First-principles data

According to DFT-LDA, TiNi₂Ga (P4/mmm, No. 123) (-1.6% biaxial strain in the (001) plane) has a density of states within about 0.2 eV of the Fermi level of 0.845 states/eV per atom and a mean Fermi velocity of 2.920 10⁵ m/s.
At the PET-MAD-S 1.6 (machine-learned potential) level, Cu₃AlGa₂Te₆ (Cm, No. 8) (Cm order with 40% unlike pairs) shows a bulk modulus of 50 GPa.
At the DFT-LDA level, SnPt₃S₈ (C2/m, No. 12) (remark: doubtful) shows a hole mass (harmonic mean over directions) of 0.947 m_e.
According to TM, TiNb₂Ru₄Al (R-3m, No. 166) (+2% biaxial strain in the (0001) plane) has a density of states within about 0.2 eV of the Fermi level of 0.449 states/eV per atom.
According to r2SCAN meta-GGA, ScAg₂InS₄ (P2/m, No. 10) has a median energy of the optical transitions of 5.180 eV.
At the r²SCAN+rVV10 level, Pb₂Al₂O₅ (Immm, No. 71) (remark: doubtful: it includes the strain energy of another functional's geometry) shows an energy of formation of -2.0 eV/atom.
According to rMS-RPBEl, V7Rh (I4/mmm) (-3% biaxial strain in the (001) plane) has an energy relative to the unstrained cell of 28.89 meV/atom and a mean in-plane stress, positive in tension of -12.29 GPa.
According to TASK, SO3 (P6322) has an onset of strong absorption (10 per μm) of 2.952 eV, a reflectance at 589 nm of 16.57 %, a refractive index at 589 nm of 2.361, an extinction coefficient at 589 nm of 0.151, a refractive index at 193 nm of 2.123 and an extinction coefficient at 193 nm of 0.339.
At the GGA-PBEsol level, Zn₂SnAs₃ (Cm, No. 8) (Cm order) shows an energy of formation of -0.1 eV/atom.
At the r2SCAN meta-GGA level, Ge₅MgSe₄Te₂ (Pmm2, No. 25) shows a density of states within about 0.4 eV of the Fermi level of 0.297 states/eV per atom.
According to r2SCAN meta-GGA, NaC9H7O7 (P-1) (-1.5% uniaxial strain along [001]) has a lowest optical phonon at the zone centre (negative if imaginary) of 55.96 cm⁻¹, a mean electronic relative permittivity of 2.618 and a long-wavelength refractive index (mean over directions) of 1.618.
At the HSE06 hybrid DFT level, CS₂ (P4₂/mnm, No. 136) shows a calculated smallest direct gap of 3.777 eV.
According to r2SCAN meta-GGA, CuAgZnBr₄ (P1, No. 1) (P1 order with 67% unlike pairs) has an energy of formation of -0.8 eV/atom.
At the WC level, Li₅PO (P4/mmm, No. 123) shows a mean electron mass of 0.47 m_e.
According to GW (G0W0@r²SCAN), AuCl₃ (P2₁/c, No. 14) (at 8 GPa) has a calculated smallest direct gap of 2.391 eV.
According to r2SCAN meta-GGA, CuPt-ordered CuGaS₂ has a density of 4.361 g/cm³ and a mean distance to the nearest neighbour of 2.243 Å. When CuGaS2 (chalcopyrite, I-42d) is measured, the density is 4.38 g/cm³ (298 K).
At the r2SCAN meta-GGA level, PbPdBN (P4/nmm) shows a density of 9.366 g/cm³, a mean distance to the nearest neighbour of 1.939 Å, a lattice constant a of 3.896 Å, a lattice constant c of 7.907 Å and a mean distance from the Pb site to its 5 nearest neighbours of 2.758 Å.
At the r2SCAN meta-GGA level, NiRhPdGa (F-43m, No. 216) shows a density of states within about 0.2 eV of the Fermi level of 0.918 states/eV per atom, a mean Fermi velocity of 2.001 10⁵ m/s, a spin polarisation near the Fermi level of -80.26 %, a shear modulus (Hill average) of 53.54 GPa, a Young's modulus (Hill average) of 147.6 GPa and an elastic constant C11 of 221.7 GPa.
At the SCAN level, Ir₃Pt₂Al₅ (P4/mmm, No. 123) (+1% biaxial strain in the (001) plane) shows a density of states within about 0.2 eV of the Fermi level of 0.241 states/eV per atom.
According to r²SCAN+D3(BJ), ZrSe₃ (Cmcm, No. 63) (at 2 GPa) has a volume of 23 Å³/atom. In experiments on ZrSe3 (P21/m) at ambient pressure, the volume is 23.89 Å³/atom (diffraction).
According to PBEsol+D3(BJ), MgHg₄Zn₃S₈ (P3m1, No. 156) (remark: doubtful: it includes the strain energy of another functional's geometry) has an energy of formation of -0.7 eV/atom.
According to HSE06 hybrid DFT, ordered Ca₀.₅Sr₀.₅O₂ (C2/m, No. 12) (at 12 GPa) has a calculated band gap of 4.6 eV.
According to DFT-LDA, Ge₂N₂O (Cmc2₁, No. 36) (-2% uniaxial strain along [010]) has a hole mass (harmonic mean over directions) of 1.934 m_e, an energy relative to the unstrained cell of 2.427 meV/atom and a uniaxial stress, positive in tension of -2.939 GPa.
According to RPA@PBEsol, ZrRuOsAl (F-43m, No. 216) (remark: doubtful: it includes the strain energy of another functional's geometry) has an energy of formation of -0.5 eV/atom.